Simulation summary

When rock-salt HoSb is calculated with DFT (r2SCAN), the cell volume per atom is 29.2 Å³ per atom. In experiments on it, the volume is 28.79 Å³/atom (diffraction).